crystal	space group	system	theory	remark	calculated bandgap energy [eV]	experiment
3R-zirconium dichloride	-	-	PBE0	-	2.12	-
orthorhombic Sr2(VO)3(SeO3)5	Pnma	-	HSE06+D3	-	4.02	-
perovskite potassium copper fluoride	I4/mcm	-	SCAN	-	1.59	-
CsCl-type cesium auride	-	-	HSE06	-	1.28	optical gap 2.5 eV (strong excitonic absorption threshold, weaker absorption at lower energies, optical absorption)
3C-SiC	F-43m	-	r2SCAN+rVV10	-	1.68	band gap 2.3 eV (3C, indirect)
MnI2	P-3m1	on the r2SCAN+U+rVV10 structure	PBE0	-	3.98	MnI2 (P-3m1): band gap 4.4 eV (film, 1 layer, scanning tunnelling microscopy and spectroscopy)
cubic Gd2O3 (gadolinium oxide)	Ia-3	on the r2SCAN structure	r2SCANh	-	4.86	band gap 5.2 eV
orthorhombic europium manganite	-	-	revPBE+D3	-	0.00	-
monoclinic CsSbS2	P21/c	-	MS2	-	2.13	-
scheelite lithium gadolinium fluoride	-	-	AM05	-	4.61	-
cubic ZnS2 (zinc disulfide)	Pa-3	on the r2SCAN structure	QSGW with the vertex	-	2.93	band gap 2.7 eV
orthorhombic BaTm2ZnO5	Pnma	-	HSE06	4f levels left out	4.75	-
ottemannite tin sesquisulfide	-	-	HSEsol	-	1.21	band gap 1.1 eV (single crystal, 300 K, indirect, XPS and IPES)
orthorhombic Na2Ga2GeS6	Fdd2	on the r2SCAN structure	G₀W₀@PBE	-	4.23	band gap 3.29 eV (orthorhombic)
monoclinic germanium phosphide	-	on the r2SCAN+rVV10 structure	PBE0	it relaxed far from the starting structure	1.72	band gap 0.9 eV
magnesium aluminate spinel	Fd-3m	on the r2SCAN structure	G₀W₀@r2SCAN	-	8.74	-
tetragonal Ba2TbNbO6	I4/m	-	r2SCANh	4f levels left out	4.45	-
mixed-valence perovskite CsAuBr3	-	on the r2SCAN+rVV10 structure	HLE17	-	0.29	band gap 1.6 eV (optical measurement)
tetragonal Cu2ZnSnS4 (CZTS)	I-4	on the r2SCAN structure	DD-RSH-CAM with spin-orbit coupling	-	1.74	-
β-gallium(II) sulfide	P63/mmc	on the r2SCAN+rVV10 structure	G₀W₀@r2SCAN	-	2.76	band gap 2.59 eV (hexagonal, indirect)
orthorhombic CsSc(SeO3)2	Pnma	-	vdW-DF-cx	-	4.25	optical gap 5.2 eV (298 K, UV-vis diffuse reflectance)
tetragonal thallium indium ditelluride	I4/mcm	on the r2SCAN+rVV10 structure	HSE06	-	0.94	band gap 0.86 eV (indirect)
Rb5Li6B11O22	C2	-	PBE0	-	6.76	-
tetragonal LaOCl	P4/nmm	on the r2SCAN structure	HSE06 with spin-orbit coupling	-	5.64	-